Simulation summary

- tetragonal AgPd5Cd2 (space group I4/mmm, no. 139): DFT (r2SCAN) a 5.889 Å, theoretical density 11.03 g cm⁻³, ⟨d_NN⟩ 2.804 Å
- cubic TiTa2Mo (space group Fm-3m, no. 225): DFT (r2SCAN) average DOS within approximately ±0.4 eV of the Fermi level 1.325 states/eV per atom
- rhombohedral Sc4Ir3 (space group R-3m, no. 166), uniaxial strain ∥ [11-20]: +1%: DFT (PBEsol) calculated energy band gap 0.00 eV
- monoclinic In4SiO8 (space group C2/m, no. 12), pressure: 4 GPa: hybrid DFT (HSE06) calculated smallest direct gap 3.143 eV
- H8TiN2F6 (space group P-3m1), at 3 GPa: DFT (LDA) V/N 7.0 Å³/atom; vs experiment: H8TiN2F6 (P-3m1) at ambient pressure: volume 8.39 Å³/atom (diffraction)
- orthorhombic Hf3Pt (space group Cmcm, no. 63): DFT (r2SCAN) calculated energy band gap 0.00 eV
- tetragonal Sr2PtH4 (space group I4/mmm, no. 139): hybrid DFT (HSE06) V/N 14.8 Å³/atom
- In3Al2As2Sb3 (space group R3m): PET-OMAD-S (machine-learned potential) lowest Γ-point phonon frequency excluding acoustic modes (imaginary reported as negative) 28.01 1/cm
- tetragonal SrYFe2O5 (space group P4/mmm, no. 123): PET-OMat-S (machine-learned potential) bulk modulus B_0 119 GPa
- orthorhombic Fe7Pt (space group Pmmm, no. 47), with the lattice vectors of Fe7Ni: DFT (r2SCAN) bulk modulus B_0 249 GPa
- trigonal Ti3Al3CN5 (space group P3m1, no. 156): DFT (LDA) V/N 8.8 Å³/atom
- monoclinic ScNbCoSi2 (space group C2/m, no. 12): DFT (PBEsol) V/N 14.6 Å³/atom
- orthorhombic Ca2Bi2S7 (space group Imma, no. 74): DFT (PBEsol) (remark: doubtful) average DOS within approximately ±0.4 eV of the Fermi level 0.239 states/eV per atom
- orthorhombic CoFe (space group Pmma, no. 51): HSE12 (remark: not the ground state) calculated energy band gap 0.00 eV; vs experiment: CoFe (phase not stated): band gap 0 eV (metallic, no gap)
- trigonal Ga3PAsSb (space group P3m1, no. 156): PBEsol+D3(BJ) (remark: doubtful: it includes the strain energy of another functional's geometry) enthalpy of formation -0.18 eV per atom
- tetragonal Ba4SnF10 (space group I4/m, no. 87): hybrid DFT (HSE06) V/N 19.2 Å³/atom